Simulation summary

Task: estimate the rev-vdW-DF2 result for FeTe2 (P-3m1, No. 164) (remark: not the ground state).
Answer: volume 22.8 A^3/atom
When FeTe2 (Pnnm) is measured, the volume is 21.44 Å³/atom (diffraction).

Task: estimate the r²SCAN result for NbNi3 (Pmmn).
Answer: volume 12.0 A^3/atom
In experiments on it, the volume is 12.44 Å³/atom (diffraction).

Task: estimate the PET-OMAD-S (machine-learned potential) result for TiO2 (P3221, No. 154) (+0.8% (0001) biaxial strain).
Answer: volume 19.7 A^3/atom
Measurements on unstrained TiO2 (P42/mnm) find a volume of 10.38 Å³/atom (diffraction).

Q: What does GGA-PBE give for BiNa2SbO6 (R3, No. 146) (+1% (0001) biaxial strain)?
A: The volume is 14.6 A^3/atom.

Task: estimate the GGA-PBEsol result for AlInO3 (P63/mmc, No. 194) (P = 1.5 GPa).
Answer: volume 10.8 A^3/atom

Task: estimate the PBE+D3(BJ) result for WMoS4 (P-3m1) (+1.5% biaxial strain in the (0001) plane).
Answer: volume 17.8 A^3/atom

Q: What does GGA-PBE give for Al3Ga2P5 (I-4m2, No. 119)?
A: The volume is 20.9 A^3/atom.

Q: What does GGA-PBEsol give for Hf2N2O (C2/c, No. 15)?
A: The volume is 12.2 A^3/atom.

Task: estimate the PBE+D3(BJ) result for SnSbCl (P3m1, No. 156) (P = 2 GPa).
Answer: volume 28.3 A^3/atom

Task: estimate the GGA-PBEsol result for TaC (P63/mmc).
Answer: volume 12.9 A^3/atom
In experiments on TaC (Fm-3m), the volume is 11.04 Å³/atom (diffraction).

Task: estimate the PW91 result for BaAl2ZrO6 (P4/mmm).
Answer: volume 10.8 A^3/atom

Q: What does r²SCAN give for Ti2CN (P4/mmm, No. 123)?
A: The volume is 9.8 A^3/atom.

Q: What does PET-OMAD-S+D3(BJ) (machine-learned potential) give for SbInSe2Te (R3m, No. 160)?
A: The volume is 25.5 A^3/atom.

Task: estimate the GGA-PBE result for scheelite ReNaO4.
Answer: volume 15.0 A^3/atom

Q: What does MACE-MPA-0 (machine-learned potential) give for CrWN2 (P63/mmc)?
A: The volume is 9.4 A^3/atom.

Q: What does GGA-PBE give for MoW2Si6 (C222, No. 21) (uniaxial [100] strain of +3%)?
A: The volume is 13.8 A^3/atom.

Task: estimate the SCAN result for GaYN2 (P3m1, No. 156).
Answer: volume 14.8 A^3/atom

Q: What does PET-OMat-S (machine-learned potential) give for SnCSi2O8 (P3m1) (at 4.5 GPa)?
A: The volume is 17.2 A^3/atom.

Task: estimate the LDA result for Fe2MnNiB4 (Pm).
Answer: volume 7.6 A^3/atom

Q: What does MACE-MPA-0 (machine-learned potential) give for PbNbBa2O6 (Amm2, No. 38)?
A: The volume is 16.9 A^3/atom.

Task: estimate the GGA-PBEsol result for SnHfSrBaO6 (P42/mmc, No. 131).
Answer: volume 13.9 A^3/atom

Task: estimate the rigid-ion Morse (force field) result for TiSiO4 (Cmmm, No. 65).
Answer: volume 9.4 A^3/atom

Task: estimate the optB88-vdW result for CuTa (C2/m, No. 12) (+1% (010) biaxial strain).
Answer: volume 15.4 A^3/atom

Task: estimate the GGA-PBE result for In3GaO6 (Cm, No. 8).
Answer: volume 13.3 A^3/atom